formula	symmetry	case	experiment	functional	remark	result
ordered Sc₀.₇₅Ga₀.₂₅N	C2/m	(010) face, 7.8 Å thin film	-	PBEsol	-	electron affinity 2.98 eV
Ag₃InZn₃	P6₃/m	neutral Zn-on-Ag antisite defect (ZnAg), relative to the pure elements, supercell of 28 atoms	-	SG4	doubtful: it includes the strain energy of another functional's geometry	formation energy 0.27 eV
BaAl2Ti2O8	P-3	Si substituting for Al, 1 in 4	-	r²SCAN	-	lattice constant a 5.529 Å; lattice constant c 7.987 Å; mean distance from the doped site to its 4 nearest neighbours 1.634 Å; change in volume per atom -0.576 %
CaF₄V	I4₁md	Cl-on-F substitution (Cl_F) (next to 1 Ca and 2 V), 1-in-16 replacement	-	HSE06	-	calculated widest gap near the Fermi level 3.464 eV; calculated gap between filled and empty levels 3.464 eV; net spin moment of the cell 12 μB; largest spin moment on one atom 2.473 μB
Ni₃Rh₂	R3̄m	-	-	PBEsol	-	magnetic moment 0.63 μB per atom
AuGaZr	F4̄3m	(110) face, 17.6 Å thin film	-	r²SCAN+SOC	-	work function 3.98 eV
I₃Ru	P6₃/mcm	Mn-on-Ru substitution (MnRu), 1-in-6 replacement	-	GAM	doubtful: it includes the strain energy of another functional's geometry	substitution energy -1.51 eV
AlGeTe3	-	neutral Te vacancy in a sheet, 40-atom cell	-	HSEsol	-	ionization energy 5.79 eV
CdPb₃SeTe₃	Cm	(010) face, 11.0 Å thin film	-	HSE06	-	calculated smallest direct gap 1.184 eV
ordered Rb₀.₅Li₀.₅Br	P4/nmm	-	Rb0.5Li0.5Br (Cmcm): volume = 31.56 Å³/atom (diffraction)	r²SCAN	-	volume 30.9 Å³ per atom
V2PtSi2	P4/mbm	(100) surface, 9.3 Å film	-	vdW-DF3-opt2	-	density of states within about 0.2 eV of the Fermi level 0.883 states/eV per atom
Cu₃Pd₃TiY	Pm	-	-	HSE06	-	density of states within about 0.4 eV of the Fermi level 0.418 states/eV per atom